Formula & Symmetry & Case & Functional & Result & lab value \\
\hline
F$_2$IKO$_2$ & Pca2$_1$ & - & r2SCAN+rVV10 & V/N 16.7 A^3/atom & volume = 17.53 Å³/atom (diffraction) \\
CoGa$_3$Ge$_2$Ru$_2$ & P-1 & - & PBE & total magnetic moment per atom 0.00 μB/atom & - \\
rock-salt TlCl & Fm-3m & carriers: electrons & a thermal average over PBEsol's bands (fitted to HSE06's, with spin-orbit coupling) & electron conductivity effective mass (HSE06) 0.360 m_0 & - \\
Ga$_4$TeTi$_2$ & P4/nmm & - & r2SCAN+rVV10 & V/N 17.0 A^3/atom & - \\
CsGeRh & P4/nmm & - & r2SCAN+rVV10 & ρ 6.35 g/cm³; atomisation energy per atom 4.00 eV/atom; density of states at the Fermi level 0.185 per eV per atom & - \\
Ba$_2$HO$_3$Sc & I4mm & - & r2SCAN+rVV10 & calculated energy gap 4.04 eV & - \\
LaPSeS3 & Pnnm & - & r2SCAN+rVV10 & total magnetic moment per atom 0.00 μB/atom & - \\
CuAu-ordered Ga$_{0.5}$Al$_{0.5}$As & - & - & r2SCAN+rVV10 & formation energy -0.52 eV/atom & - \\